Computed values

[r²SCAN] Cr2Se3 (P-31c): modulus of rigidity = 42 GPa, Young's modulus (Y) = 103 GPa
[Boltzmann equation in r2SCAN+U] delafossite CuCrO2: relative contribution of phonon coherences to the lattice thermal conductivity at 300 K (BTE, r2SCAN+U) = 0.22 %, mode-averaged phonon linewidth normalized by frequency at 300 K in r2SCAN with a Hubbard U correction = 0.9 %
[r2SCAN+rVV10] Pd2 Sr3(11-20) surface (R-3): work function φ = 2.59 eV
[HSE06 with spin-orbit coupling] β-Li3VO4: theoretical energy gap = 5.74 eV; vs expt.: optical gap 3.87 eV (single crystal, UV-visible transmission edge)
[r2SCAN+rVV10] Gd1 Ir2 Si2(103) surface (P4/nmm): work function φ = 4.34 eV
[r²SCAN] Ho3Pt7Ge4 (C2/m) (remark: 4f moments left out): net magnetic moment μ = 0.00 Bohr magnetons per atom
[r²SCAN] chalcopyrite AgAlSe2: electronic dielectric permittivity εel (r2SCAN meta-GGA) = 6.10
[HSE] Ga2Se5 (C2/m): assured DOS mass md* for holes from HSE06 = 1.40 mₑ, HSE06 mean in-plane hole mass = 0.398 mₑ
[the Boltzmann equation for a metal (on r2SCAN's electron-phonon coupling, with PBEsol's spin-orbit correction)] Hf2 Pd1 Sb3 (P-4m2): electronic mean free path ℓ at T = 300 K from r²SCAN, with any spin–orbit coupling correction included = 5.4 nm, resistivity due to phonon scattering at 300 K, calculated with the r2SCAN functional and any correction for spin-orbit interaction = 43.79 μΩ cm, electrical resistivity of a square nanowire 8 nm wide at 300 K (r2SCAN, with any SOC correction) = 53.6 μΩ cm, r2SCAN Drude scattering time τ of electrons at 300 K, including any SOC correction = 7.6 fs, ratio of the largest to the smallest principal resistivity = 7.63, phonon-limited electrical resistivity at 300 K in the lowest-resistivity direction = 31.10 μΩ cm
[Boltzmann equation in r2SCAN+rVV10] Ca2 Pb1 Sn1 Te4 (R-3m), temperature: 300: directionally averaged lattice thermal conductivity κL at 300 K from the r2SCAN phonon BTE = 1.60 W/(m K), 300 K lattice thermal conductivity (LTC) in the lowest-κ direction from r2SCAN Boltzmann transport calculations = 1.52 W/(m K), lattice thermal conductivity anisotropy ratio κ_max/κ_min at 300 K (BTE, r2SCAN) = 1.08, mean relative spectral width of the phonon modes at 300 K from Boltzmann transport theory at the r²SCAN level = 2.56 %, fractional contribution of intermode tunnelling to κph at T = 300 K from the phonon Boltzmann equation in r2SCAN = 10.40 %
[r²SCAN] chalcopyrite-type ZnGeP2: electronic dielectric permittivity εel (r2SCAN meta-GGA) = 10.55; vs expt.: electronic permittivity 10.07 (chalcopyrite)
[r²SCAN] In2 S1 Sn1 (I-42d): modulus of rigidity = 18 GPa, Young's modulus (Y) = 47 GPa
[r2SCAN+rVV10] C1 N3 Zr6(11-23) surface (R3): surface formation energy = 2.21 J m⁻²
[r2SCAN+DMFT at 600 K with a fixed double counting] HfMoMn (Imma) (remark: with mostly assumed scattering): paramagnetic DMFT electronic thermal conductivity at 600 K = 26.1 W/(m K)
[r²SCAN] N2 Zr5 (R-3m): V/N = 17.4 Å^3/atom
[HSE] Cu1 Mg1 Sb1 (Pnma): theoretical energy gap = 0.00 eV
[r2SCAN+rVV10] Cu2CdSnTe3S (Cm), (010) surface: surface formation energy = 0.58 J m⁻²
[Boltzmann equation in r2SCAN, with Cd's mass set to 200.6] cubic spinel CdIn2O4, temperature: 300, mass of: Cd, mass: 200.6: off-diagonal share of the phonon thermal conductivity at 300 K from r2SCAN Boltzmann transport with one atomic species assigned a different mass = 4.00 %, four-phonon contribution to the total scattering rate of heat-carrying phonons at 300 K with one element's mass modified (BTE, r2SCAN) = 4.6 %, mean free path Λ50 at which the normalized cumulative κ_lat reaches 0.5 (r²SCAN BTE, one element's mass modified, T = 300 K) = 117.1 nm, a-axis lattice thermal conductivity κ_lat at 300 K with mass substitution on one element (r2SCAN, phonon BTE) = 13.10 W/(m K), phonon thermal conductivity along the b axis at T = 300 K from r²SCAN Boltzmann transport calculations with the mass of one atomic species modified = 13.10 W/(m K), lattice thermal conductivity along the c axis at 300 K (BTE, r2SCAN, one element's mass modified) = 13.10 W/(m K)
[HSE] Au3 Bi4 Lu3 (I-43d): aa component of the lattice thermal conductivity tensor at 300 K (phonon Boltzmann equation, DFT-HSE06) = 0.89 W/(m K), b-axis lattice thermal conductivity at 300 K (HSE06, phonon BTE) = 0.89 W/(m K), c-axis κl at T = 300 K obtained by solving the BTE at the HSE06 level = 0.89 W/(m K), phonon mean free path at 50% cumulative lattice thermal conductivity at 300 K (BTE, HSE06) = 30.6 nm, average isotopically pure lattice thermal conductivity at 300 K (BTE, HSE06) = 0.89 W/(m K), four-phonon scattering fraction for heat-carrying phonons at 300 K (BTE, HSE06) = 6.4 %
[r2SCAN+rVV10] Cd1 La1 Rb1 Te3 (Cmcm): volumetric mass density = 5.32 g/cc, formation energy with respect to competing phases = -5 meV/atom, cohesive energy = 3.66 eV atom⁻¹
[r2SCANh] N6 Zn1 (C2) (remark: without LO-TO splitting): highest Γ-point phonon frequency = 2268 cm^-1
[r2SCAN+rVV10] monoclinic NaSbS2, gap: HSE06, wavelength: 589, thickness: 500: theoretical Kane energy at the minimum direct band gap = 0.00 eV
[Meep, on r2SCAN+rVV10] As2 S1 Sc3 (C2/m): wire-grid polarizer extinction ratio at 365 nm = 24.3 dB, WGP transmission T (λ = 365 nm) = 67 %
[r²SCAN] Ca3PdSi3 (C2/m): modulus of rigidity = 43 GPa, Young's modulus (Y) = 106 GPa
[r²SCAN] As1 Cs1 Na2 O4 (I-42m): enthalpy of formation = -1.84 eV atom⁻¹
[r²SCAN] Mg1 N1 Sc3(310) surface (Pm-3m): surface formation energy = 1.55 J m⁻²
[r²SCAN] Al3 Cu6 Zn1 (P3m1): V/N = 14.1 Å^3/atom
[r2SCAN+rVV10] RbZnI3 (Cmc21): net magnetic moment μ = 0.00 Bohr magnetons per atom
[HSE] La3SnS6 (Cm), carriers: holes: minimum vertical separation between the two highest valence bands near the VBM (HSE06) = 1.11 eV
[Boltzmann equation in r2SCAN, with Ca's mass set to 24.3] As2 Ca1 Mg1 Zn1 (P3m1), temperature: 300, mass of: Ca, mass: 24.3: off-diagonal share of the phonon thermal conductivity at 300 K from r2SCAN Boltzmann transport with one atomic species assigned a different mass = 2.25 %, four-phonon contribution to the total scattering rate of heat-carrying phonons at 300 K with one element's mass modified (BTE, r2SCAN) = 7.8 %, mean free path Λ50 at which the normalized cumulative κ_lat reaches 0.5 (r²SCAN BTE, one element's mass modified, T = 300 K) = 29.4 nm, a-axis lattice thermal conductivity κ_lat at 300 K with mass substitution on one element (r2SCAN, phonon BTE) = 4.77 W/(m K), phonon thermal conductivity along the b axis at T = 300 K from r²SCAN Boltzmann transport calculations with the mass of one atomic species modified = 4.77 W/(m K), lattice thermal conductivity along the c axis at 300 K (BTE, r2SCAN, one element's mass modified) = 3.32 W/(m K)
[r²SCAN] C2 N3 Sc8 (C2/m): enthalpy of formation = -1.13 eV atom⁻¹
[r2SCAN+rVV10] MgSeO3 (Pnma): volumetric mass density = 4.48 g/cc, formation energy with respect to competing phases = 17 meV/atom, cohesive energy = 4.43 eV atom⁻¹